Q: What does DFT-PBEsol give for HfTa3O8 (space group C2/m)?
A: The DOS within ~0.4 eV of EF is 0.435 states/eV per atom.

Q: What does PET-OMAD-S (machine-learned potential) give for SiGe (space group Pmma) (remark: without LO-TO splitting)?
A: The highest Γ-point phonon frequency is 477 1/cm.
As measured, Si0.5Ge0.5 (diamond-type random alloy, Fd-3m) has a highest zone-centre phonon of 490 cm⁻¹ (film, 300 K, Raman scattering).

Q: What does DFT (LDA) give for GeSi3O8 (space group #65) ((001) plane strained biaxially by -0.8%)?
A: The electron effective mass m* is 0.50 m₀.

Task: estimate the DFT-PBEsol result for K2TaNbO6 (space group P4mm) (remark: without LO-TO splitting).
Answer: highest Γ-point phonon frequency 868 1/cm